First-principles data

With PBEsol, we obtain for Ni4ZnCuAl2 (space group Cmmm) a Debye temperature from elastic wave velocities of 481.6 K.
Calculations on rhombohedral InGaO3 (space group #161) (+1.5% biaxial strain in the (0001) plane) with PET-MAD-S 1.6 (machine-learned potential) yield a mean atomic volume of 11.2 Å^3/atom. Experiment gives unstrained InGaO3 (P63/mmc) a volume of 11.42 Å³/atom (diffraction).
Calculations on rhombohedral Sr2BiSbO6 (space group #148) (at 2 GPa) with PBEsol yield a mean atomic volume of 14.5 Å^3/atom.
With PBEsol, we obtain for tetragonal Al4P3As (space group #115) (+2% biaxial strain in the (001) plane) a lowest q = 0 optical phonon frequency ν_opt (minus sign if imaginary) of 95.52 cm⁻¹.
Calculations on InSbSe3 (space group Cmc21) (-3% uniaxial strain along [100]) with evGW@r2SCAN yield a calculated direct band gap of 1.637 eV. In experiments on unstrained InSbSe3 (Pnma), the band gap is 0.92 eV (optical measurement).
With rVV10, we obtain for monoclinic C2H3AgClN (space group #11) (at 6 GPa) a mean atomic volume of 10.9 Å^3/atom.
Calculations on rhombohedral Cd3Be2S4Te (space group #160) with r2SCAN yield a calculated density of 4.498 g/cm³, an average nearest-neighbor distance of 2.325 Å, a lattice parameter a of 3.976 Å, a lattice constant c of 49.43 Å and a ⟨dNN⟩ (Be site, 4-fold coordination) of 2.327 Å.
Calculations on trigonal CsK2Br3 (space group #164) with WC yield a calculated direct band gap of 4.217 eV.
With PBEsol+D3(BJ), we obtain for tetragonal CdZn4STe4 (space group #82) (remark: doubtful: it includes the strain energy of another functional's geometry) a formation energy from the elements of -0.38 eV atom⁻¹.
Calculations on monoclinic CaTl2Br4 (space group #12) with SevenNet-l3i5 (machine-learned potential) yield a lowest q = 0 optical phonon frequency ν_opt (minus sign if imaginary) of 20.68 cm⁻¹.
Calculations on trigonal HgMg3SeTe3 (space group #156) with DSH yield a calculated direct band gap of 1.913 eV.
With PBEsol, we obtain for monoclinic LiHg2TlSe2S2 (space group #5) a formation energy from the elements of -0.41 eV atom⁻¹.